At the PW91 level, ordered Hf0.75Zr0.25O2 [I-42m] (uniaxially strained by -2% along [001]) (remark: doubtful) shows a directionally averaged hole effective mass (harmonic mean) of 2.041 m_e.

According to PET-OMAD-S (machine-learned potential), ZrSi3C2Ge2 [R3m] (pressure: 2.5 GPa) has a cell volume per atom of 15 Å³ per atom.

According to LAK, Al6C5 [C2/m] (remark: doubtful: it includes the strain energy of another functional's geometry) has a ΔE_f of 0.3 eV atom⁻¹.

According to DFT (PBE), ordered Ti0.375Hf0.25Zr0.375Si [Pmm2] (with the lattice vectors of Ti3Hf2Nb3Si8) has an avg. NN distance r_NN of 2.613 Å and an average distance from the Zr site to its 12 nearest neighbors of 2.902 Å.

According to DFT (PBEsol), BaPbZr2O6 [Pmm2] has a compression modulus of 145 GPa.

At the DFT (PBEsol) level, InGaAlP3 [P3m1] shows a directionally averaged hole effective mass (harmonic mean) of 0.248 m_e, a Voigt–Reuss–Hill shear modulus of 41.73 GPa, a polycrystalline Young's modulus (Hill) of 106.2 GPa, an elastic tensor component C11 of 140.4 GPa and an elastic tensor component C12 of 49.17 GPa.

At the DFT (PBEsol) level, Ta3NiSi4 [Pm] (ε_biax = -1.5% in the (001) plane) shows a strain energy of 4.011 meV/atom and a mean in-plane stress σ_∥ (positive = tensile) of -2.955 GPa.

According to DFT (PBE), ordered In0.75Ga0.25P [P-43m] (ε_biax = +1.2% in the (111) plane) has a directionally averaged hole effective mass (harmonic mean) of 0.114 m_e, a strain energy of 2.971 meV/atom and a mean in-plane stress σ_∥ (positive = tensile) of 1.590 GPa.

According to SevenNet-0 (machine-learned potential), MgGeZnO3 [P3m1] has a lowest q = 0 optical phonon frequency ν_opt (minus sign if imaginary) of -110.5 cm^-1.

At the revPBE level, ordered BaZr0.5Ti0.5O3 [P4/mmm] shows a theoretical bandgap of 1.8 eV. When BaZr0.5Ti0.5O3 (alloy, Pm-3m) is measured, the band gap is 3.3 eV (diffuse reflectance).

At the DFT (PBEsol) level, TiSi3O8 [P-4m2] (remark: doubtful) shows a directionally averaged hole effective mass (harmonic mean) of 1.545 m_e.

At the AM05 level, CoPd3SiGe3 [Pm] shows a cell volume per atom of 15 Å³ per atom.

At the r2SCAN+rVV10 level, Si2CGe [Pmm2] shows a density of states within about 0.2 eV of the Fermi energy of 0.102 states/eV per atom.

At the DFT (PBE) level, CoPt5GeSi5 [Pm] shows a cell volume per atom of 14 Å³ per atom.

At the DFT (PBEsol) level, rock-salt MgO (ε_biax = +3% in the (111) plane) (remark: without LO-TO splitting) shows a highest phonon wavenumber at q = 0 (without LO–TO splitting) of 347 cm^-1. In experiments on unstrained MgO (rocksalt, Fm-3m), the highest zone-centre phonon is 396 cm⁻¹ (single crystal, 300 K, infrared spectroscopic ellipsometry).

At the GFN1-xTB (tight binding) level, GeSi4C5 [P3m1] (on the lattice of SnSi4C5) shows a Voigt–Reuss–Hill shear modulus of 128.8 GPa, a polycrystalline Young's modulus (Hill) of 313.3 GPa, an elastic tensor component C11 of 376.8 GPa, an elastic tensor component C12 of 108.0 GPa and an elastic tensor component C13 of 69.29 GPa.